{"compound": "Hg1 Se2 Te1 Zn2", "space_group": "No. 8", "method": "DFT-PBEsol", "remark": "doubtful: it relaxed to a cell whose proportions differ from the given one's by over 8%", "volume per atom [Å3/atom]": 26.2}
{"compound": "O5 V2", "space_group": "No. 2", "system": "under uniaxial strain of -2% in the [100] direction", "method": "HSE06+D3(BJ)", "volume per atom [Å3/atom]": 12.6, "measured": "unstrained O5 V2 (Pmmn): volume = 12.80 Å³/atom (292 K, diffraction)"}
{"compound": "Sc5CuS8", "space_group": "F-43m", "method": "r2SCAN+SOC", "volume per atom [Å3/atom]": 21.1}
{"compound": "TiNi5", "space_group": "Cmmm", "system": "-2% uniaxial strain along [001]", "method": "DFT-HSE06", "volume per atom [Å3/atom]": 11.0}
{"compound": "Bi1 Se6 Y3", "space_group": "No. 6", "method": "HSE06+D3(BJ)", "volume per atom [Å3/atom]": 27.0}
{"compound": "Pb4 S3 Se2 Zn1", "space_group": "No. 107", "method": "PET-MAD-S 1.6 (machine-learned potential)", "volume per atom [Å3/atom]": 26.4}
{"compound": "ordered Ta0.5Nb1.5Ti0.5Hf0.5Si2", "space_group": "No. 6", "method": "PET-OMat-S (machine-learned potential)", "volume per atom [Å3/atom]": 16.2}
{"compound": "Ca1 Pb1 Sr2 Te4", "space_group": "No. 10", "method": "DFT-r2SCAN", "volume per atom [Å3/atom]": 35.8}
{"compound": "Co1 N2 Ti4 Zn1", "space_group": "No. 38", "system": "+2.4% (010) biaxial strain", "method": "DFT-PBEsol", "volume per atom [Å3/atom]": 12.2}
{"compound": "Cu3 Hf2 Pd1", "space_group": "No. 99", "method": "DFT-r2SCAN", "volume per atom [Å3/atom]": 15.4}
{"compound": "Na1 Te1", "space_group": "No. 2", "method": "DFT-HSE06", "volume per atom [Å3/atom]": 35.6}
{"compound": "Zn4SSe2Te", "space_group": "R3m", "method": "DFT (LDA)", "volume per atom [Å3/atom]": 18.4}
{"compound": "ordered In0.2Ga0.8P", "space_group": "No. 160", "system": "under uniaxial strain of -2% in the [0001] direction", "method": "GFN1-xTB (tight binding)", "volume per atom [Å3/atom]": 22.8}
{"compound": "Ba4 In1 Sb4 Tl3", "space_group": "No. 8", "method": "PET-OMat-S (machine-learned potential)", "volume per atom [Å3/atom]": 39.9}
{"compound": "Sc3As2S", "space_group": "Immm", "system": "at 10 GPa", "method": "DFT-HSE06", "volume per atom [Å3/atom]": 17.8}
{"compound": "PtNi2Ga", "space_group": "I-4m2", "method": "DFT-HSE06", "remark": "doubtful", "volume per atom [Å3/atom]": 12.9}
{"compound": "Sn2Si3Ge3", "space_group": "Pm", "system": "+1% uniaxial strain along [001]", "method": "DFT-PBEsol", "volume per atom [Å3/atom]": 24.4}
{"compound": "rhombohedral Al4C3", "system": "under uniaxial strain of -1.5% in the [1-100] direction", "method": "DFT-PBEsol", "volume per atom [Å3/atom]": 11.4, "measured": "unstrained Al4C3 (R-3m): volume = 11.42 Å³/atom (diffraction)"}
{"compound": "ordered Mg0.75Zn0.25O", "space_group": "No. 166", "method": "PET-OMat-S (machine-learned potential)", "volume per atom [Å3/atom]": 9.8}
{"compound": "Au4 La3 Lu1 O4", "space_group": "No. 107", "method": "r2SCAN+D3(BJ)", "volume per atom [Å3/atom]": 19.4}
{"compound": "VTaCO", "space_group": "P-6m2", "method": "DFT-PBEsol", "volume per atom [Å3/atom]": 11.5}
{"compound": "As1 Ga1", "space_group": "No. 107", "method": "DFT-r2SCAN", "volume per atom [Å3/atom]": 20.3, "measured": "As1 Ga1 (F-43m): volume = 22.59 Å³/atom (diffraction)"}
{"compound": "N1 O1 Sb1", "space_group": "No. 9", "method": "MS2", "volume per atom [Å3/atom]": 19.9}
{"compound": "Cs2Ag2SiC3", "space_group": "Pmm2", "method": "DFT-r2SCAN", "volume per atom [Å3/atom]": 33.8}
{"compound": "ordered Hf0.5Zr0.5STe", "space_group": "No. 164", "method": "r2SCAN+rVV10", "volume per atom [Å3/atom]": 26.5}
{"compound": "Cd1 Pb3 Te4", "space_group": "No. 47", "method": "GFN1-xTB (tight binding)", "volume per atom [Å3/atom]": 29.8}
{"compound": "Al1 As2 Ga2 Sb1", "space_group": "No. 156", "method": "WC", "volume per atom [Å3/atom]": 24.8}
{"compound": "MgZnS2", "space_group": "P-4m2", "method": "OFR2", "volume per atom [Å3/atom]": 20.8}
{"compound": "Cd5S3Se2", "space_group": "R-3m", "method": "WC", "volume per atom [Å3/atom]": 20.6}
{"compound": "SrRuIrO6", "space_group": "P312", "method": "optB88-vdW", "volume per atom [Å3/atom]": 13.9}
{"compound": "ordered Ga0.25Sc0.75N", "space_group": "No. 12", "method": "DFT-HSE06", "volume per atom [Å3/atom]": 10.9}
{"compound": "CdHg2BeTe4", "space_group": "I-4", "method": "r2SCAN+D3(BJ)-ATM", "volume per atom [Å3/atom]": 31.2}